Simulation summary

At the r²SCAN level, the O(F) defect (site 2 of 2) in Ag2MnF6 (C2/m) (dopant: O, 8.33%) shows a theoretical largest eigenvalue gap in the neighborhood of the Fermi level of 0.718 eV and a theoretical occupied-unoccupied gap of 0.315 eV. According to CAM-B3LYP, a neutral Ga vacancy (site 4 of 4) in In2Ga2P3As (P1) (32-atom cell) (remark: doubtful: the moment doesn't fit the electron count, so bands are partly filled on this k-mesh) has a theoretical largest eigenvalue gap in the neighborhood of the Fermi level of 0.421 eV, a theoretical occupied-unoccupied gap of 0.000 eV, a total spin magnetic moment of the cell of 1.5 μB and a maximum site-projected spin moment of 0.477 μB. At the HSE level, the S(O) defect (next to 1 Hf and 1 Zr) in Ba3Hf2ZrO9 (P-3m1) (on 1 of 18 sublattice sites) shows a theoretical largest eigenvalue gap in the neighborhood of the Fermi level of 3.539 eV and a theoretical occupied-unoccupied gap of 3.539 eV. At the HSE level, Sn substituting for Ge in Sr2ZrGeO6 (Fm-3m) (1 in 4) shows a theoretical largest eigenvalue gap in the neighborhood of the Fermi level of 5.985 eV and a theoretical occupied-unoccupied gap of 5.985 eV. According to HSE, CsNa2As (Pmmn) has a theoretical largest eigenvalue gap in the neighborhood of the Fermi level of 0.707 eV and a theoretical occupied-unoccupied gap of 0.707 eV. As measured, HfO2 (phase not stated) has a band gap of 6.0 eV (gate dielectric). At the HSE level, cotunnite HfO2 (Pnma) shows a theoretical largest eigenvalue gap in the neighborhood of the Fermi level of 5.012 eV and a theoretical occupied-unoccupied gap of 5.012 eV. At the GGA-PBEsol level, a neutral Te vacancy (site 1 of 3) in Mg2Cd2SeTe3 (C2) (32-atom cell) shows a theoretical largest eigenvalue gap in the neighborhood of the Fermi level of 1.478 eV and a theoretical occupied-unoccupied gap of 1.478 eV. According to DSH, the neutral Ti(Hf) defect (site 1 of 2) in Pb3Hf2TiO9 (P3m1) (supercell of 30 atoms) has a theoretical largest eigenvalue gap in the neighborhood of the Fermi level of 4.502 eV and a theoretical occupied-unoccupied gap of 4.502 eV. At the r2SCAN+rVV10 level, the neutral F(i) defect in CsHPtF6 (C2) (supercell of 36 atoms) shows a theoretical largest eigenvalue gap in the neighborhood of the Fermi level of 2.790 eV and a theoretical occupied-unoccupied gap of 0.000 eV. According to HSE, the Cl(O) defect in antiperovskite rubidium auride oxide (Pm-3m) (on 1 of 7 sublattice sites) has a theoretical largest eigenvalue gap in the neighborhood of the Fermi level of 1.268 eV and a theoretical occupied-unoccupied gap of 0.000 eV. At the HSE level, the Y(Sc) defect in ScSbTe3 (Pnma) (dopant: Y, 25%) shows a theoretical largest eigenvalue gap in the neighborhood of the Fermi level of 1.139 eV and a theoretical occupied-unoccupied gap of 1.139 eV. According to r2SCAN+D3(BJ), the Hg(Na) defect (site 2 of 2) in Na2SrSnI6 (R3) (on 1 of 6 sublattice sites) has a theoretical largest eigenvalue gap in the neighborhood of the Fermi level of 1.802 eV and a theoretical occupied-unoccupied gap of 0.238 eV. According to HSE, LT-TiPtGe has a theoretical largest eigenvalue gap in the neighborhood of the Fermi level of 1.675 eV and a theoretical occupied-unoccupied gap of 1.675 eV. According to revPBE0, CsAlC2O6 (R-3) has a theoretical largest eigenvalue gap in the neighborhood of the Fermi level of 7.344 eV and a theoretical occupied-unoccupied gap of 7.344 eV. At the HSE level, In substituting for Al in ZnAl2Te4 (P-42m) (1 in 8) shows a theoretical largest eigenvalue gap in the neighborhood of the Fermi level of 2.046 eV and a theoretical occupied-unoccupied gap of 2.046 eV. As measured, NiMoO4 (C2/m) has a band gap of 2.2 eV and an ordered moment of 1.45 μB (for Ni, 1.5 K, neutron powder diffraction). According to r2SCANh, α-nickel molybdate has a theoretical largest eigenvalue gap in the neighborhood of the Fermi level of 3.809 eV, a theoretical occupied-unoccupied gap of 3.809 eV and a maximum site-projected spin moment of 1.716 μB. As measured, MgSe (F-43m) has a band gap of 4.05 eV (zinc blende, 300 K). At the HSE level, zinc blende magnesium selenide shows a theoretical largest eigenvalue gap in the neighborhood of the Fermi level of 3.662 eV and a theoretical occupied-unoccupied gap of 3.662 eV. Experimentally, undoped Pb3O4 (P42/mbc) has a band gap of 2.1 eV (powder, optical). At the r²SCAN level, Se substituting for O (4-fold site) in Pb3O4 (Pbam) (1 in 16) shows a theoretical largest eigenvalue gap in the neighborhood of the Fermi level of 1.366 eV and a theoretical occupied-unoccupied gap of 1.366 eV. Experiment gives undoped HgIn2S4 (spinel, Fd-3m) a band gap of 2.0 eV. At the HSE level, a neutral S vacancy in HgIn2S4 (Fd-3m) (28-atom cell) shows a theoretical largest eigenvalue gap in the neighborhood of the Fermi level of 1.625 eV and a theoretical occupied-unoccupied gap of 1.625 eV. Experimentally, HfS3 (P21/m) has a band gap of 1.95 eV. According to vdW-DF3-opt2, HfS3 (P21/m) has a theoretical largest eigenvalue gap in the neighborhood of the Fermi level of 0.997 eV and a theoretical occupied-unoccupied gap of 0.997 eV. At the RS-DDH level, Br substituting for Cl (next to 1 Mn) in Rb2MnCl4 (I4/mmm) (1 in 16) shows a theoretical largest eigenvalue gap in the neighborhood of the Fermi level of 6.497 eV, a theoretical occupied-unoccupied gap of 6.497 eV, a total spin magnetic moment of the cell of 0.000 μB and a maximum site-projected spin moment of 4.609 μB. According to HSE, the neutral V(O) defect (3-fold site) in BaCaRu2O8 (R-3) (supercell of 36 atoms) has a theoretical largest eigenvalue gap in the neighborhood of the Fermi level of 2.294 eV, a theoretical occupied-unoccupied gap of 2.294 eV, a total spin magnetic moment of the cell of 12 μB and a maximum site-projected spin moment of 1.024 μB. According to HSE, the neutral Ag(i) defect in KAgHfF6 (P312) (supercell of 27 atoms) has a theoretical largest eigenvalue gap in the neighborhood of the Fermi level of 3.031 eV, a theoretical occupied-unoccupied gap of 1.012 eV, a total spin magnetic moment of the cell of 1 μB and a maximum site-projected spin moment of 0.232 μB. According to HSE, P substituting for S (site 1 of 3) in Pb5SnS3Se3 (Pmm2) (1 in 12) has a theoretical largest eigenvalue gap in the neighborhood of the Fermi level of 0.211 eV and a theoretical occupied-unoccupied gap of 0.000 eV. At the HSE level, the neutral Zr(Hf) defect (next to 3 N and 3 O) in HfZr2N2O3 (Cm) (supercell of 32 atoms) shows a theoretical largest eigenvalue gap in the neighborhood of the Fermi level of 4.132 eV and a theoretical occupied-unoccupied gap of 4.132 eV. At the r²SCAN level, the Ag(Mg) defect in MgY2Te4 (I4_1/amd) (on 1 of 4 sublattice sites) shows a theoretical largest eigenvalue gap in the neighborhood of the Fermi level of 0.940 eV and a theoretical occupied-unoccupied gap of 0.000 eV. According to r2SCANh, Si6CGe5 (C222) has a theoretical largest eigenvalue gap in the neighborhood of the Fermi level of 0.773 eV and a theoretical occupied-unoccupied gap of 0.773 eV. At the vdW-DF-cx level, the Sn(Sc) defect in ScSCl (Pmmn) (on 1 of 8 sublattice sites) (remark: doubtful) shows a theoretical largest eigenvalue gap in the neighborhood of the Fermi level of 0.888 eV. At the optB86b-vdW level, Ge substituting for Al in Sr3AlO4F (I4/mcm) (1 in 4) (remark: doubtful: the moment doesn't fit the electron count, so bands are partly filled on this k-mesh) shows a theoretical largest eigenvalue gap in the neighborhood of the Fermi level of 3.213 eV and a theoretical occupied-unoccupied gap of 0.000 eV. According to DFT-LDA, the S(Se) defect (site 5 of 5) in Hf2ZrSn2Se10 (P-3m1) (on 1 of 30 sublattice sites) has a theoretical largest eigenvalue gap in the neighborhood of the Fermi level of 0.368 eV and a theoretical occupied-unoccupied gap of 0.368 eV. According to HSE, the neutral Al(P) defect in In2Al2PSb3 (P-4m2) (supercell of 32 atoms) has a theoretical largest eigenvalue gap in the neighborhood of the Fermi level of 0.841 eV and a theoretical occupied-unoccupied gap of 0.000 eV. When undoped Mg2SiO4 (forsterite, Pnma) is measured, the band gap is 8.7 eV (300 K, normal-incidence specular reflectance). At the HSE level, the Pd(Mg) defect (site 1 of 2) in Mg2SiO4 (magnesium orthosilicate) (P-3m1) (on 1 of 8 sublattice sites) shows a theoretical largest eigenvalue gap in the neighborhood of the Fermi level of 2.973 eV, a theoretical occupied-unoccupied gap of 2.973 eV, a total spin magnetic moment of the cell of 2 μB and a maximum site-projected spin moment of 1.522 μB.